Simulation summary

Task: estimate the LDA result for MgCd2HgSe4 [Amm2] (remark: doubtful: the gap is so narrow that the bands may be inverted).
Answer: average electron effective mass 0.03 m₀

Q: What does r2SCAN give for Hf2PbGeO8 [No. 35]?
A: The average electron effective mass is 0.38 m₀.

Task: estimate the rVV10 result for AuPS2 [Pm] (+2% biaxial strain in the (100) plane).
Answer: average volume per atom 23.3 Å³ per atom

Q: What does LDA give for CuTiP2 [No. 129] (fixed CuZrP2 cell) (remark: doubtful: the average over energy may be far from the value at the Fermi level itself, and can even change the other way)?
A: The D(E) averaged from about 0.2 eV below to about 0.2 eV above E_F is 0.407 states/eV per atom.

Task: estimate the HSE06 result for InB3N2Sb2 [P-4m2].
Answer: D(E) averaged from about 0.2 eV below to about 0.2 eV above E_F 0.042 states/eV per atom

Task: estimate the LDA result for ZnHg3Se4 [No. 215].
Answer: ΔH_mix relative to ZnSe (F-43m) and HgSe (F-43m) 10.83 meV per atom

Task: estimate the HSE06 result for Pb3Sc4O9 [No. 148].
Answer: average volume per atom 13.8 Å³ per atom

Task: estimate the BEEF-vdW result for NiPSe [No. 156].
Answer: E_form -0.08 eV atom⁻¹

Q: What does SCAN+rVV10 give for CsLiOsO4 [No. 82] (remark: doubtful: it includes the strain energy of another functional's geometry)?
A: The E_form is -1.48 eV atom⁻¹.

Q: What does PBEsol give for KAsF4 [C2]?
A: The E_form is -2.41 eV atom⁻¹.

Q: What does HSE06 give for Pt2Al3 [I4/mmm]?
A: The D(E) averaged from about 0.2 eV below to about 0.2 eV above E_F is 0.192 states/eV per atom.

Task: estimate the HSE06 result for Ru2Ir2Co [No. 71] (remark: doubtful).
Answer: average volume per atom 13.5 Å³ per atom

Q: What does r2SCAN give for CuGa3As2Te2 [No. 115] (biaxial ε_∥ = -0.5%, (110) plane)?
A: The ΔE vs. the undeformed cell is 0.387 meV per atom and the ⟨σ_∥⟩ (tension positive) is -0.493 GPa.

Q: What does r2SCAN give for Ba2TcH7 [Cm] (+6.75% shear strain between [001] and [010]) (remark: doubtful: the cell may not be fully relaxed; without LO-TO splitting)?
A: The top zone-centre optical mode is 1958 1/cm.

Q: What does HSE06 give for Zr2AuGa [No. 139]?
A: The average volume per atom is 19.2 Å³ per atom.

Q: What does MACE-MPA-0 (machine-learned potential) give for Zr3Si5 [No. 189]?
A: The isotropic shear modulus μ (Hill approximation) is 88.29 GPa, the modulus of elasticity (Hill average) is 220.6 GPa, the C11 is 240.5 GPa, the C12 is 90.83 GPa, the C13 is 95.62 GPa and the C33 is 279.2 GPa.

Task: estimate the PBEsol result for RbMgBi [P4/nmm] (-0.75% biaxial strain in the (110) plane).
Answer: theoretical bandgap energy 0.39 eV

Q: What does r2SCAN give for CdIn2S4 [I-42m] (+1.5% shear strain between [001] and [100])?
A: The mean nearest-neighbor separation is 2.491 Å, the shortest In nearest-neighbour distance is 2.482 Å and the longest center-to-vertex distance in the In coordination polyhedron is 2.483 Å.

Task: estimate the PBEsol result for Mg2AgInSe4 [No. 121] (+1.5% biaxial strain parallel to (100), zero out-of-plane strain) (remark: doubtful).
Answer: ⟨ε_∞⟩ 6.755 and orientationally averaged refractive index in the long-wavelength limit 2.599

Task: estimate the rMS-RPBEl result for Li4CuNBrCl [Imm2] (-0.5% biaxial strain in the (010) plane).
Answer: theoretical minimum direct band gap 1.497 eV

Task: estimate the MACE-MPA-0 (machine-learned potential) result for LiAgCaPbBr6 [No. 146].
Answer: K_0 23 GPa

Task: estimate the PET-OMAD-S (machine-learned potential) result for BaSrSi [No. 62] (remark: without LO-TO splitting).
Answer: top zone-centre optical mode 214 1/cm

Task: estimate the r2SCAN+D4 result for rock-salt ZnO [Fm-3m] (-1.5% uniaxial strain along [111]).
Answer: average volume per atom 9.6 Å³ per atom
In the lab, unstrained ZnO (P63mc) shows a volume of 11.90 Å³/atom (298 K, diffraction).

Q: What does vdW-DF give for PtNiAl2 [No. 119]?
A: The theoretical bandgap energy is 0.00 eV.

Task: estimate the r2SCAN result for Ti3Pt [No. 194].
Answer: density ρ 8.705 g/cm³, mean nearest-neighbor separation 2.710 Å, unit-cell parameter a 5.571 Å, lattice parameter c 4.808 Å and ⟨d⟩ from the Pt site to its 12 NNs 2.823 Å

Task: estimate the PBEsol result for TiW2Al2 [No. 127].
Answer: theoretical bandgap energy 0.00 eV

Q: What does PBEsol give for RbK3SeSO6 [No. 156]?
A: The E_form is -1.63 eV atom⁻¹.

Task: estimate the PBEsol result for Sn4SiGe3 [Pmm2] (+2.25% shear strain between [001] and [100]).
Answer: D(E) averaged from about 0.2 eV below to about 0.2 eV above E_F 0.131 states/eV per atom, ΔE vs. the undeformed cell 1.449 meV per atom and shear stress 0.752 GPa

Q: What does PET-OMAD-S (machine-learned potential) give for RuIr3 [Cmmm]?
A: The average volume per atom is 13.9 Å³ per atom.

Task: estimate the SevenNet-l3i5 (machine-learned potential) result for RbAsCl3F [No. 1] (biaxial ε_∥ = -3%, (001) plane) (remark: doubtful: it relaxed to a cell whose proportions differ from the given one's by over 8%).
Answer: ΔE vs. the undeformed cell 2.383 meV per atom and ⟨σ_∥⟩ (tension positive) -0.448 GPa

Task: estimate the PET-OMat-S (machine-learned potential) result for Ag4Ge2S2Te3Se [No. 1].
Answer: K_0 40 GPa

Task: estimate the MACE-MPA-0 (machine-learned potential) result for CoAuCu [No. 156] (biaxial ε_∥ = +2%, (11-20) plane) (remark: without LO-TO splitting).
Answer: top zone-centre optical mode 206 1/cm